Simulation summary

MgN7Si4Y in P6_3, No. 173 | PBEsol ΔSCF, scaled to measurement | lowest Ce³⁺ 4f–5d absorption energy 2.47 eV | Eem(Ce³⁺, 5d → 4f) 1.89 eV